DFT results

With r²SCAN, we obtain for the (100) surface of WTiO4 (space group Pmn21) (8.5 Å film) a density of states within about 0.2 eV of the Fermi level of 0.345 states/eV per atom.
With GGA-PBEsol, we obtain for neutral antisite niobium on the titanium sublattice in Co4 Nb1 Ti1 (space group #216) (cell size N_atoms = 24) a density of states within about 0.4 eV of the Fermi level of 1.440 states/eV per atom, a spin polarisation near the Fermi level of -9.01 % and a largest spin moment on one atom of 0.383 μB.
Calculations on Ag2 Al1 Ga1 Te4 (space group #82) with PW91 yield a longitudinal speed of sound in a polycrystal of 3.560 km/s, a transverse speed of sound in a polycrystal of 1.751 km/s and an elastic Debye temperature of 184.4 K.
With r²SCAN, we obtain for Al2 Cu2 Ni3 Rh1 (space group #42) (remark: doubtful: it includes the strain energy of another functional's geometry) an energy of formation of -0.3 eV per atom.
Calculations on a (1 0 0)-oriented HZO surface (space group #59) (3.6 Å slab) with HSE06@PBE yield an ionization potential of 7.4 eV.
Calculations on Ba1 F2 I2 Sr1 (space group #11) with GGA-PBE (remark: doubtful) yield a hole mass (harmonic mean over directions) of 1.110 m_e.
Calculations on Hf1 Ru2 Sc1 (space group #123) with PET-OMAD-S (machine-learned potential) yield an elastic constant C44 of 53.90 GPa, a Poisson's ratio (Hill average) of 0.305, a longitudinal speed of sound in a polycrystal of 4.894 km/s, a transverse speed of sound in a polycrystal of 2.594 km/s and an elastic Debye temperature of 341.5 K.
Calculations on beta-zirconium nitride chloride with optB88-vdW yield a volume of 18 Å³ per atom. Measurements on ZrNCl (R-3m) find a volume of 17.29 Å³/atom (diffraction).
With WC, we obtain for the (0001) surface of Cu4Al (space group R-3m) (10.4 Å film) (remark: doubtful: it includes the strain energy of another functional's geometry) a surface energy of 1.6 J/m².
Calculations on As1 Ga1 Ni2 (space group #31) with vdW-DF2 (remark: doubtful) yield a density of states at the Fermi level of 0.407 states/eV per atom.
Calculations on a (11-20)-oriented dicalcium nitride surface (space group #166) (3.6 Å slab) with GGA-PBE yield a mean distance to the nearest neighbour of 2.203 Å, a distance between the film's outermost nuclei of 1.889 Å and a shortest distance between two atoms of 2.203 Å.
Calculations on the (10-10) surface of TaN (space group P-62m) (7.4 Å film) with LDA yield a density of states within about 0.2 eV of the Fermi level of 0.378 states/eV per atom.
With GGA-PBE, we obtain for Al4 As5 Ga2 P1 (space group #156) a calculated widest gap near the Fermi level of 1.011 eV and a calculated gap between filled and empty levels of 1.011 eV.
Calculations on a (1 0 0)-oriented Ba1 Hf1 O6 Sr1 Ti1 surface (space group #82) (8.5 Å slab) with GGA-PBEsol yield an electron affinity of 3.2 eV.
Calculations on C1 Re2 Si1 Y1 (space group #63) with GGA-PBE yield a lattice constant a of 3.953 Å, a lattice constant b of 10.90 Å, a lattice constant c of 7.273 Å, a density of 10.63 g/cm³, a mean distance to the nearest neighbour of 2.207 Å and a mean distance from Si to its 6 nearest neighbours of 2.490 Å.
With GGA-PBEsol, we obtain for As3 Ga2 In2 Sb1 (space group #6) a mean distance from Ga to its 4 nearest neighbours of 2.519 Å.
With optB88-vdW, we obtain for an atomically thin sheet of Hf2 S4 Te2 Zr1 (space group #12) (thickness 1 layer) an electron affinity of 5.2 eV.
With PBE+D3, we obtain for a neutral vacant aluminum site (site 3 of 5) in Al5 Ga1 P6 (space group #156) (cell size N_atoms = 36) a largest spin moment on one atom of 0.546 μB.
Calculations on a (11-20)-oriented Fe1 Ni1 surface (space group #187) (4.9 Å slab) with r²SCAN (remark: doubtful) yield a density of states within about 0.2 eV of the Fermi level of 0.651 states/eV per atom and a spin polarisation near the Fermi level of -50.83 %.
With GGA-PBEsol, we obtain for As1 Bi3 Fe4 V4 (space group #215) (remark: doubtful: the gap is so narrow that the bands may be inverted) a hole mass (harmonic mean over directions) of 1.016 m_e.
Calculations on indium at the nickel position in cubic nickel monoxide (1/16 substitution) with GGA-PBE (remark: not the ground state; doubtful) yield a density of states within about 0.4 eV of the Fermi level of 0.454 states/eV per atom, a spin polarisation near the Fermi level of -30.82 % and a net spin moment of the cell of 28.43 μB.
With r²SCAN, we obtain for Ag substituting for Pd in PdNiGaAs (space group Pmn21) (1 in 8) a density of states within about 0.4 eV of the Fermi level of 0.339 states/eV per atom.
With GGA-PBE, we obtain for aluminum at the silicon position in Ge1 Mg2 O6 Si1 (space group #146) (1/4 substitution) a substitution energy of 1.7 eV.
With Stillinger-Weber (force field), we obtain for a (11-20)-oriented Cd1 Se2 Zn1 surface (space group #160) (8.3 Å slab) a surface energy of 0.8 J/m².